Ca(SCN)2·2H2O (Pnma): calculated and measured properties

Volume
- calculated, r²SCAN+rVV10: 13.56 Å³/atom
- lab: 14.14 Å³/atom (diffraction)